formula; symmetry; system; functional; remark; result; experiment
HfZr₃O₈; P-4m2; under uniaxial strain of +0.8% in the [110] direction; r²SCAN; -; "lattice constant a 3.603 Å; lattice constant c 10.41 Å; density 7.125 g/cm³; mean distance to the nearest neighbour 2.073 Å; shortest distance from Zr to its first shell of neighbours 2.076 Å; longest distance from Zr to its first shell of neighbours 2.077 Å"; -
Si2GeO6; C222; +2% biaxial strain in the (010) plane; r²SCAN; -; volume 14.7 Å³/atom; -
HgCdSeTe; I-4m2; -; Stillinger-Weber (force field); -; bulk modulus 47 GPa; -
Ti₃Al₅; P4/mmm; in the unit cell of Mo₃Al₅; revTPSS; -; density of states within about 0.2 eV of the Fermi level 0.576 states/eV per atom; -
2H-gallium antimonide; -; under uniaxial strain of +2.4% in the [11-20] direction; PBEsol; -; mean transverse strain -0.564 %; -
IrCo₃; P-6m2; -2% biaxial strain parallel to (0001); PBEsol; -; net moment 1.23 μB/atom; -
In3Ga3N4Sb2; P3m1; -; PET-OMat-S (machine-learned potential); -; energy of formation 0.02 eV/atom; -
SnGe; I2₁2₁2₁; -1.6% biaxial strain parallel to (001); PET-OMat-S (machine-learned potential); -; volume 29.4 Å³/atom; -
MnFeCo2Ni4; Pmm2; +0.5% biaxial strain in the (010) plane; PBE; -; "density of states within about 0.2 eV of the Fermi level 0.901 states/eV per atom; spin polarisation near the Fermi level -33.14 %; largest spin moment on one atom 3.258 μB; energy relative to the unstrained cell 0.373 meV/atom; mean in-plane stress, positive in tension 1.075 GPa"; -
Lu₆ZnPbC₂; P4/mmm; -; PBEsol; -; "density 10.78 g/cm³; mean distance to the nearest neighbour 2.534 Å; lattice constant a 4.696 Å; lattice constant c 9.404 Å; mean distance from the Pb site to its 12 nearest neighbours 3.373 Å"; -
RuPdNi2Si4; Pm; -; PBEsol; -; volume 12.8 Å³/atom; -
MoSi₄C₅; P3m1; -; PET-OMAD-S (machine-learned potential); without LO-TO splitting; top optical phonon 859 cm-1; -
Pb₃GeSn₂; Imm2; -; PBE+D3(BJ); -; density of states within about 0.2 eV of the Fermi level 0.181 states/eV per atom; -
HfZrTi2O8; Cm; -2% uniaxial strain along [010]; PET-OMAD-S (machine-learned potential); -; "energy relative to the unstrained cell 3.421 meV/atom; uniaxial stress, positive in tension -4.154 GPa"; -
AuScTe2; P4/mmm; -; PET-MAD-S 1.6 (machine-learned potential); -; highest zone-centre vibration of the computed cell 124.9 cm⁻¹; -
sodium chloride; -; -; PBE; -; "density 2.105 g/cm³; mean distance to the nearest neighbour 2.846 Å; lattice constant a 5.692 Å; mean distance from the Cl site to its 6 nearest neighbours 2.846 Å"; density = 2.16 g/cm³ (face-centred cubic), a = 5.64 Å (cubic)
Na₂MnN₂; P-3m1; -; PBEsol; -; "density 3.199 g/cm³; mean distance to the nearest neighbour 2.123 Å; lattice constant a 2.975 Å; lattice constant c 8.734 Å; mean distance from the Na site to its 3 nearest neighbours 2.321 Å"; -
In₂SbBi; P4mm; at p = 6 GPa; PBE+D3(BJ); -; lowest optical phonon at the zone centre (negative if imaginary) 47.95 cm⁻¹; -
TiW₂HfSi₄; Pmm2; -; LDA; -; density of states within about 0.2 eV of the Fermi level 0.400 states/eV per atom; -
Sr₂NbTiO₆; P4/mmm; -; MACE-MPA-0 (machine-learned potential); -; volume 13.0 Å³/atom; -
BaAl₂HfO₆; R32; -; PBEsol; -; energy of formation -2.98 eV/atom; -
vanadium(III) oxybromide; -; two-dimensional (2D) nanosheet, in the unit cell of TiOBr; PBEsol; -; "density of states within about 0.2 eV of the Fermi level 0.892 states/eV per atom; spin polarisation near the Fermi level 99.69 %; largest spin moment on one atom 1.859 μB"; -
LuAgPF; R3m; -; HSE06@PBE; -; calculated band gap 1.18 eV; -
InAlO₃; P6₃/mmc; -0.5% biaxial strain parallel to (0001); HSE06@PBE; -; calculated band gap 4.04 eV; -
BaLaTi₂O₆; Fm-3m; -; LDA; -; volume 11.9 Å³/atom; -
Cs₂CuCrO₄; Cmc2₁; -; PBE+U; -; energy of formation -1.69 eV/atom; -
Fe₂Co₂Ni; R3m; -; MACE-MPA-0 (machine-learned potential); without LO-TO splitting; top optical phonon 243 cm-1; -
Al₅P₄As; Imm2; under uniaxial strain of -2% in the [100] direction; PBE+D3(BJ); -; hole mass (harmonic mean over directions) 0.422 m_e; -
4H-tin diselenide; -; -; r²SCAN+rVV10; -; volume 26.3 Å³/atom; SnSe2 (P-3m1): volume = 25.74 Å³/atom (diffraction)
Rh₄Ti₃Al; Im-3m; -; MACE-MPA-0 (machine-learned potential); -; lowest optical phonon at the zone centre (negative if imaginary) 53.08 cm⁻¹; -
InGa₃O₆; R-3; -; PBE; -; volume 10.8 Å³/atom; -
LaYF₆; P2/m; -; PBE; -; "density 4.291 g/cm³; lattice constant a 4.532 Å; β of the conventional cell 90.31 °"; -